Computed values

Q: What does LAK give for ordered Hf0.75Zr0.25O2 [R-3m] (remark: doubtful: it includes the strain energy of another functional's geometry)?
A: The formation energy is -3.83 eV per atom.

Q: What does HSE06+D3 give for β-indium monoselenide (at 0.5 GPa)?
A: The change in volume is -2.436 %.

Q: What does HSE06 give for La2DyAg [I4/mmm]?
A: The theoretical band gap is 0.00 eV.

Q: What does SCAN give for Y2Pt4ZnIn3 [P-4m2]?
A: The theoretical band gap is 0.00 eV.

Q: What does PBEsol give for AlNbO4 (aluminum niobate) [P2_12_12] (-1% biaxial strain in the (100) plane)?
A: The theoretical band gap is 2.27 eV.

Q: What does EAM (force field) give for Fe2Pt3Ni7 [C2/m]?
A: The bulk modulus is 199 GPa.

Task: estimate the HSE06 result for GaBPAs [R3m] (+2.4% biaxial strain in the (0001) plane).
Answer: lattice constant a 3.697 Å, lattice constant c 17.79 Å, density 4.409 g/cm³, mean distance to the nearest neighbour 2.113 Å, shortest distance from P to its first shell of neighbours 1.956 Å and longest distance from P to its first shell of neighbours 1.956 Å

Task: estimate the GFN1-xTB (tight binding) result for CaGa4O7 [C2/c] (+0.8% uniaxial strain along [100]).
Answer: energy relative to the unstrained cell 0.303 meV/atom and uniaxial stress, positive in tension 0.899 GPa

Task: estimate the HSE06 result for CaMnSb2 [P4/nmm] (+3% biaxial strain in the (001) plane, other dimensions held).
Answer: largest spin moment on one atom 4.325 μB

Task: estimate the MACE-MPA-0 (machine-learned potential) result for Pt4NiHg [P4/mmm].
Answer: elastic constant C44 56.98 GPa, Poisson's ratio (Hill average) 0.387, longitudinal speed of sound in a polycrystal 3.844 km/s, transverse speed of sound in a polycrystal 1.650 km/s and elastic Debye temperature 221.5 K

Task: estimate the rev-vdW-DF2 result for AlSiTe3 [C2/m].
Answer: formation energy -0.26 eV per atom

Q: What does HSE06 give for ZnAl4P4S [R3m]?
A: The mean electron effective mass is 0.35 electron masses.

Task: estimate the LDA result for KScSiSe2S2 [P2_1].
Answer: mean electron effective mass 1.55 electron masses

Q: What does MACE-MPA-0 (machine-learned potential) give for Co2VGeSi2 [P4/mmm]?
A: The shear modulus (Hill average) is 48.19 GPa, the Young's modulus (Hill average) is 134.4 GPa, the elastic constant C11 is 313.6 GPa, the elastic constant C12 is 183.6 GPa, the elastic constant C13 is 180.0 GPa and the elastic constant C33 is 229.6 GPa.

Q: What does PBEsol give for ordered NaGaAs0.75P0.25 [P1]?
A: The volume is 22.6 Å³ per atom.

Q: What does SCAN give for BaB2O3F2 [P31m]?
A: The theoretical band gap is 8.00 eV.

Task: estimate the HSE12s result for CaZrO3 (calcium zirconate) [R-3c].
Answer: theoretical band gap 5.88 eV

Q: What does PBEsol give for GeSe2 (germanium diselenide) [P4_12_12]?
A: The mean electron effective mass is 0.56 electron masses.

Task: estimate the PBEsol result for CdTiSi2O7 [C2] (remark: doubtful).
Answer: hole mass (harmonic mean over directions) 2.716 m_e

Task: estimate the HSE06 result for BaCu2O2 [I4_1/amd].
Answer: volume 16.7 Å³ per atom
When it is measured, the volume is 16.48 Å³/atom (diffraction).

Task: estimate the LDA result for C7H8N2O2 [P-1].
Answer: hole mass (harmonic mean over directions) 2.307 m_e

Q: What does HSE06 give for Al6N5Sb [R3]?
A: The bulk modulus is 152 GPa.

Q: What does r2SCAN give for Ca4AgO5 [I4/m]?
A: The volume is 13.6 Å³ per atom.

Q: What does mBJ give for rhodochrosite (manganese carbonate) [R-3c] (+1% uniaxial strain along [0001])?
A: The largest spin moment on one atom is 4.601 μB.
In experiments on unstrained MnCO3 (calcite, R-3c), the ordered moment is 5 μB (for Mn).

Task: estimate the HSE06+BSE result for NaCaScF6 [P3] (on the lattice of NaCaYF6).
Answer: binding energy of the lowest direct exciton 2.463 eV, energy of the lowest bright exciton 6.309 eV and refractive index at 589 nm with excitons 1.611

Q: What does PBEsol give for Pb3Ge3S2Se4 [P-3m1] (remark: without LO-TO splitting)?
A: The highest zone-center phonon frequency is 234 cm⁻¹.

Q: What does PBEsol+SOC give for EuFCl [P4/nmm] (+2% uniaxial strain along [001]) (remark: doubtful: the gap is so narrow that the bands may be inverted)?
A: The mean electron effective mass is 1.10 electron masses.

Q: What does r2SCAN+rVV10 give for C7H8S [P2_1] (at 2 GPa)?
A: The theoretical band gap is 3.53 eV.

Q: What does r2SCAN+rVV10 give for Sn3WTe2S2Se4 [Pm]?
A: The density of states within about 0.4 eV of the Fermi level is 0.260 states/eV per atom.

Q: What does BEEF-vdW give for WCu8 [I4/mmm] (on the lattice of WNi8)?
A: The density of states within about 0.2 eV of the Fermi level is 0.623 states/eV per atom.

Q: What does PBEsol give for La5Y3Sb8 [R-3m] (+1.5% biaxial strain in the (0001) plane)?
A: The volume is 32.1 Å³ per atom.

Task: estimate the r2SCAN result for Al6PAs5 [R3] (on the lattice of Ga6PAs5).
Answer: median energy of the optical transitions 4.973 eV